Ga5Al3P5As3 (P1) by r2SCAN+SOC -> theoretical widest band gap in the vicinity of the Fermi level 0.736 eV, theoretical ε(lowest unoccupied) − ε(highest occupied) 0.736 eV
ZrTiAs2 (P-3m1), (11-20) surface, 9.2 Å film by PBEsol -> surface energy per unit area 1.63 J/m²
Nb6C3N (R3), B substituting for C (site 1 of 3), 1 in 12 by MS-B86bl (remark: doubtful: it includes the strain energy of another functional's geometry) -> substitutional energy 0.46 eV
Ca2ZnCdAs2 (P2/m) by r2SCAN -> average volume per atom 24.4 Å³/atom
Ca2HfPt4Ga3 (P-4m2), neutral vacant platinum site (site 1 of 3), 30-site supercell by HSE06 -> average DOS within approximately ±0.4 eV of the Fermi level 0.435 states/eV per atom
ZnHgSSe (Cc) by MACE-MPA-0 (machine-learned potential) -> formation energy per atom -0.46 eV/atom
MnRhCoGe (F-43m) by PBEsol+DMFT -> maximum PM-phase persistent d-shell moment 3.642 μ_B, maximum instantaneous local moment of a d shell 3.782 μ_B
ZrAgAl, (100) slab, thickness ≈ 11 Å, Pd substituted for the outermost Ag by HISS -> theoretical bandgap energy 0.00 eV
BaZrIr (P4/nmm), (100) surface, 9.3 Å film by optB88-vdW -> average DOS within approximately ±0.2 eV of the Fermi level 1.149 states/eV per atom
In4AlP2Sb3 (Imm2) by PET-OMat-S (machine-learned potential) -> Debye temperature from elastic constants 231.5 K
NbSn4S8Se2 (P-3m1) by HSEsol -> average DOS within approximately ±0.4 eV of the Fermi level 0.136 states/eV per atom
YTiNbIr2(1 0 0) (I-4m2), film thickness 6.5 Å by LDA -> theoretical bandgap energy 0.00 eV
Y3PdZn3Ge2 (P-62m) by PBEsol -> average DOS within approximately ±0.2 eV of the Fermi level 0.415 states/eV per atom, VRH shear modulus G 50.63 GPa, Hill-averaged Young's modulus 128.6 GPa, C11 141.6 GPa, C12 42.76 GPa, C13 84.51 GPa
Hf7CrZn4N4 (Cm) by MACE-MPA-0 (machine-learned potential) -> VRH shear modulus G 67.75 GPa, Hill-averaged Young's modulus 172.3 GPa, max. Γ phonon freq. (computed cell) 397.0 cm-1, ΔE_mix vs. P63/mmc Cr2ZnN and P63/mmc Hf2ZnN 22.03 meV atom⁻¹, VRH Poisson's ratio 0.271, longitudinal wave velocity of the polycrystalline aggregate 4.410 km s⁻¹
chalcopyrite CuGaSe2 (I-42d) by optB88-vdW -> theoretical ε(lowest unoccupied) − ε(highest occupied) 0.141 eV
TiCoGe (P63mc), (10-10) surface, 10.3 Å film by HSE06 -> average DOS within approximately ±0.2 eV of the Fermi level 0.563 states/eV per atom
SrAgTeF (P4/nmm), substitutional phosphorus impurity at the tellurium site, 1 out of 8 by HSE06 -> theoretical widest band gap in the vicinity of the Fermi level 1.796 eV, theoretical ε(lowest unoccupied) − ε(highest occupied) 0.000 eV, max. atomic spin moment m_s 0.305 μ_B
SrCuBiSe3 (P21/m) by PET-OMat-S+D3(BJ) (machine-learned potential) (remark: without LO-TO splitting) -> highest phonon wavenumber at q = 0 (without LO–TO splitting) 182 cm-1
Y2PtGa2(0 1 0) (C2/m), film thickness 6.4 Å by HSE06 -> average DOS within approximately ±0.2 eV of the Fermi level 0.612 states/eV per atom
Ti2TaSi5Ge (P1) by PBEsol -> average DOS within approximately ±0.4 eV of the Fermi level 0.317 states/eV per atom, VRH shear modulus G 136.3 GPa, Hill-averaged Young's modulus 320.4 GPa, max. Γ phonon freq. (computed cell) 394.2 cm-1, ΔE_mix vs. C222 Ti2TaGe6 and C222 Ti2TaSi6 8.621 meV atom⁻¹, VRH Poisson's ratio 0.175
InAl2NAs2, (11-20) slab, slab thickness of about 8 Å, indexed in the ordered cell, As atoms nearest the surface replaced with Sb by TASK -> ionisation energy 5.40 eV
SnGe2C3Si2 (P1) by OFR2 -> formation energy per atom 0.34 eV/atom
VCo4Al5(1 0 1) (P4/mmm), film thickness 8.3 Å by PBEsol -> work function 4.18 eV
plutonium monosilicide (Pnma) by PBEsol -> lattice constant a 7.812 Å, b-axis lattice constant 3.810 Å, cell length c 5.622 Å [experiment: a = 7.933, b = 3.847, c = 5.727 Å (diffraction, on the paper's own axes)]